Computed values

[rev-vdW-DF2] HfNbTe4 (P-6m2): V/N = 28.5 A^3/atom
[RPBE] BaCs2S4Zr (P-3m1): V/N = 33.0 A^3/atom
[DFT-PBEsol] Co4GeSi (P-6m2): V/N = 10.7 A^3/atom
[rVV10] rutile GeO2 (P42/mnm), at 2.5 GPa: V/N = 9.7 A^3/atom [measured: GeO2 (P42/mnm) at ambient pressure: volume 9.20 Å³/atom (diffraction)]
[PET-MAD-S 1.6 (machine-learned potential)] S3Se2Zn5 (Cm), +2% [001] uniaxial strain: V/N = 21.0 A^3/atom
[DFT-PBEsol] F3HgNi (Pm-3m), without spin polarization: V/N = 12.4 A^3/atom
[PET-MAD-S 1.6 (machine-learned potential)] Cu2GePbS4 (I-4), +1.2% biaxial strain parallel to (001): V/N = 21.9 A^3/atom
[GFN1-xTB (tight binding)] IrRu6 (P-3m1): V/N = 14.2 A^3/atom
[PW91] BeCdIN (P3m1), at p = 5 GPa: V/N = 19.4 A^3/atom
[PBE+D3(BJ)] IIn2N (R3m): V/N = 25.8 A^3/atom
[MACE-MPA-0+D3(BJ) (machine-learned potential)] Mo2SSe2Te (P3m1), +0.8% biaxial strain in the (0001) plane: V/N = 20.8 A^3/atom
[PET-MAD-S 1.6 (machine-learned potential)] BaO6SnZr2 (Pmm2), +0.5% biaxial strain parallel to (001): V/N = 14.8 A^3/atom
[PBE+D3] theta-Al2O3 (C2/m): V/N = 9.5 A^3/atom [measured: volume 9.37 Å³/atom (diffraction)]
[DFT-PBE] Co3NiSi8 (I4/mmm), +0.75% biaxial strain parallel to (001): V/N = 13.0 A^3/atom
[vdW-DF] B2NP (P-6m2): V/N = 13.5 A^3/atom
[DFT-PBEsol] SrPbO3 (Pm-3m): V/N = 15.1 A^3/atom [measured: SrPbO3 (Pnma): volume 14.54 Å³/atom (diffraction)]
[DFT-r2SCAN] Hf2O6Zr (P-3m1): V/N = 10.9 A^3/atom
[DFT-PBEsol] corundum-type In2O3 (R-3c): V/N = 12.8 A^3/atom [measured: volume 12.61 Å³/atom (diffraction)]
[DFT-PBEsol] IrPtSi2 (Pmn2_1), -2% biaxial strain parallel to (001): V/N = 14.2 A^3/atom
[DFT (LDA)] Be5Hf (P6/mmm): V/N = 9.7 A^3/atom
[DFT-PBEsol] TaTi3Si4 (Pmmm): V/N = 14.5 A^3/atom
[DFT-PBEsol] BiAl3O6 (Pm): V/N = 14.2 A^3/atom
[DFT-PBEsol] AgNa3S2 (Ibam), +0.5% biaxial strain parallel to (001): V/N = 22.9 A^3/atom [measured: unstrained AgNa3S2 (Ibam): volume 23.06 Å³/atom (diffraction)]
[MACE-MPA-0 (machine-learned potential)] Hf2MoSi2Ti (P2_1/m), -2.4% biaxial strain parallel to (010): V/N = 16.5 A^3/atom
[DFT-PBEsol] BaSrHf2O6 (P4/mmm), -1.5% biaxial strain in the (001) plane: V/N = 13.7 A^3/atom
[DFT-PBE] AlInO3 (C2/m), at p = 2 GPa: V/N = 12.0 A^3/atom
[PET-OMat-S (machine-learned potential)] Ti2V2Si3Ni (Pm): V/N = 13.9 A^3/atom
[WC] beta-silicon nitride (P6_3/m), initial structure: P63: V/N = 10.5 A^3/atom [measured: volume 10.40 Å³/atom (295 K, diffraction)]
[DFT-r2SCAN] AgIn (P4/mmm), +3% biaxial strain in the (110) plane: V/N = 20.9 A^3/atom
[PBE+D3(BJ)] high quartz (silica), -1% biaxial strain parallel to (0001): V/N = 13.7 A^3/atom [measured: unstrained SiO2 (P6222): volume 13.23 Å³/atom (diffraction)]
[MACE-MPA-0 (machine-learned potential)] lutetium tantalate (LuTaO4) (Pc): V/N = 12.3 A^3/atom [measured: LuTaO4 (P2/c): volume 11.92 Å³/atom (diffraction)]
[MACE-MPA-0 (machine-learned potential)] NbS8Sn3 (R-3m): V/N = 23.7 A^3/atom